Computed values

Cr₂ZrS₄ (chromium zirconium sulfide) (space group C2/m, #12), (001)-oriented surface, 5.4 Å film by PBEsol -> nearest-neighbor distance averaged over all atoms 2.353 Å, geometric slab thickness excluding atomic radii 3.066 Å, shortest nearest-neighbor distance 2.261 Å
SrVAlS₄ (strontium vanadium aluminum sulfide) (space group P4/nbm, #125) by TASK -> net spin moment 0.3 μB/atom
Sc₃Te₄ (scandium telluride) (space group C2/m, #12), (001)-oriented surface, 18.8 Å film by r2SCAN -> calculated band gap Eg 0.0 eV
intermetallic Sc₂RuPd (space group P4/mmm, #123), (110)-oriented surface, 9.1 Å film by PBEsol -> specific surface energy 1.9 J/m²
TiRuPtAl (space group P4mm) by rev-vdW-DF2 -> N(E) within ~0.4 eV of EF 0.620 states/eV per atom
In₅P₂As₂Sb (space group Cm, #8) by MACE-MPA-0 (machine-learned potential) -> enthalpy of formation -0.2 eV per atom
V4W5 (space group C2/m), (010) surface, 6.5 Å film by HSE03 (remark: doubtful: it includes the strain energy of another functional's geometry) -> specific surface energy 3.5 J/m²
perovskite NiGdO₃ (space group Pnma, #62) by PBEsol -> a-axis length 5.456 Å, b lattice parameter 7.408 Å, lattice parameter c 5.202 Å [expt.: a = 5.49, b = 7.512, c = 5.26 Å (powder, 303 K, synchrotron X-ray diffraction, on the paper's own axes)]